Formula; Symmetry; System; experiment; Method; Remark; Result
TmMn2Ge2; I4/mmm; -; ordered moment 6.63 μB (polycrystal, for Tm, 2 K, neutron powder diffraction); rMS-RPBEl; -; "density of states within about 0.2 eV of the Fermi energy 1.274 states/eV per atom; spin polarization around the Fermi energy -74.81 %; max. atomic spin moment m_s 2.364 Bohr magnetons"
Ti2TaMoRh2; P4mm; -; -; vdW-DF3-opt1; -; density of states within about 0.2 eV of the Fermi energy 0.978 states/eV per atom
Sr3PtIn3Sn2; P-62m; -1% uniaxial strain along [0001]; -; revTPSS; -; density of states within about 0.2 eV of the Fermi energy 0.380 states/eV per atom
Rh3IrAl4; P4/mmm; -; -; TM; -; density of states within about 0.2 eV of the Fermi energy 0.274 states/eV per atom
NdRu2AsP; I4mm; keeping the LaRu2AsP lattice; -; DFT (PBEsol); doubtful; "density of states within about 0.2 eV of the Fermi energy 1.929 states/eV per atom; spin polarization around the Fermi energy 73.43 %"
VSn2Se6; C2/m; under uniaxial strain of +2% in the [010] direction; -; MS-PBEl; -; "density of states within about 0.2 eV of the Fermi energy 0.302 states/eV per atom; spin polarization around the Fermi energy 64.41 %; max. atomic spin moment m_s 1.495 Bohr magnetons"
CsPtF6; R-3m; under uniaxial strain of -2% in the [1-100] direction; -; WC; doubtful: the cells may differ in a second way, such as a distortion that only some of them made, so their differences needn't come from the stated change; "density of states within about 0.2 eV of the Fermi energy 1.449 states/eV per atom; energy difference ΔE with respect to the unstrained lattice -2.602 meV/atom; σ (uniaxial, tension positive) -0.355 GPa"
Nb5Ru; P4/mmm; -; -; DFT (PBEsol); -; density of states within about 0.2 eV of the Fermi energy 0.725 states/eV per atom
Pd2NiIn; P4/mmm; keeping the Pd2AuIn lattice; -; WC; -; "density of states within about 0.2 eV of the Fermi energy 1.001 states/eV per atom; mean Fermi velocity ⟨v_F⟩ 2.526 10⁵ m/s; spin polarization around the Fermi energy -55.62 %; max. atomic spin moment m_s 0.493 Bohr magnetons"
TiS; P-6m2; 16 GPa; -; hybrid DFT (HSE06); -; density of states within about 0.2 eV of the Fermi energy 0.093 states/eV per atom
HfMoSi; P-62m; -; -; WC; -; density of states within about 0.2 eV of the Fermi energy 1.020 states/eV per atom
In6Al2O; Fm-3m; -; -; DFT (PBEsol); -; density of states within about 0.2 eV of the Fermi energy 0.470 states/eV per atom
PbSiSb2; P3m1; -; -; DFT (LDA); -; "density of states within about 0.2 eV of the Fermi energy 0.274 states/eV per atom; mean Fermi velocity ⟨v_F⟩ 6.955 10⁵ m/s"
In3N2As; I-4m2; -; -; DFT (r2SCAN); -; density of states within about 0.2 eV of the Fermi energy 0.145 states/eV per atom
Fe2CoB2; Immm; at 15 GPa; -; DFT (PBEsol); -; "density of states within about 0.2 eV of the Fermi energy 0.761 states/eV per atom; spin polarization around the Fermi energy -27.40 %; max. atomic spin moment m_s 1.510 Bohr magnetons; magnetocrystalline anisotropy K per atom (K > 0 for an easy axis) -0.055 meV/atom; E_MCA/V (easy axis positive) -1.103 MJ/m³; element-resolved orbital moment for the most magnetic element 0.029 Bohr magnetons"
Ga5Au2SnSb; Imm2; -; -; DFT (PBEsol); -; density of states within about 0.2 eV of the Fermi energy 0.447 states/eV per atom